formula; symmetry; case; experiment; method; remark; energy of formation [eV/atom]
Ga3Se2; R-3m; -; -; LAK; doubtful: it includes the strain energy of another functional's geometry; -0.24
Sn3Hf3C4Ge2; Pmm2; -; -; r²SCAN; -; 0.12
MoPt3Si5; P3m1; -; -; r²SCAN+rVV10; -; -0.32
ordered Ga0.2In0.6Al0.2N; Imm2; -; -; PBEsol; -; -0.35
wadsleyite (magnesium orthosilicate); -; -; formation enthalpy = -2147 kJ/mol (powder, 298 K, drop-solution calorimetry); LAK; doubtful: it includes the strain energy of another functional's geometry; -3.10
PrFe2C2; I4/mmm; -; -; optPBE-vdW; doubtful; -0.26
ZrTi5Ga2O2; Amm2; -; -; MACE-MPA-0 (machine-learned potential); -; -1.37
Pb2SeBr2; R-3m; -; -; LDA; doubtful: it includes the strain energy of another functional's geometry; -1.04
ScTiRuIn; P4mm; -; -; BEEF-vdW; -; -0.47
Hf6ZrTiO2; P4/mmm; -; -; r²SCAN; -; -1.11
PNO2Br6; C2/m; -; -; rev-vdW-DF2; -; -0.25
AlRu7; Fm-3m; -; -; RPA@r²SCAN; -; 0.03
Ir2B3; P6_3/mmc; -; -; LDA; -; -0.14
ZrAu3; Pmmn; -; -; PBEsol; -; -0.56
MoRuIrO6; P-3m1; P-3m1 atomic arrangement with 0% mixed pairs; -; r²SCAN; -; -1.18
Au3In2; Fddd; -; -; PBEsol; doubtful: it relaxed to a cell whose proportions differ from the given one's by over 8%; -0.10
Pb3Sn2Se5; I4/mmm; -; -; r²SCAN; -; -0.57
ordered Zr0.75Ti0.25Se2; Imm2; -; -; HSE06; -; -1.31
Pb2CdS3; Amm2; -; -; mBEEF; doubtful: it includes the strain energy of another functional's geometry; -0.47
ordered Hf0.5Ti0.5S0.25Se1.75; P3m1; -; -; HSE06; doubtful: it includes the strain energy of another functional's geometry; -1.42
Mn2InN; P6_3/mmc; -; -; LDA; "not the ground state; doubtful: it includes the strain energy of another functional's geometry"; -0.27
Zr4ZnCdC; P-1; -; -; PBEsol; -; -0.41
ScAlN2; Cm; -; -; PBEsol; -; -1.63
RbZn2I5; C2; -; -; SCAN; doubtful: it includes the strain energy of another functional's geometry; -1.06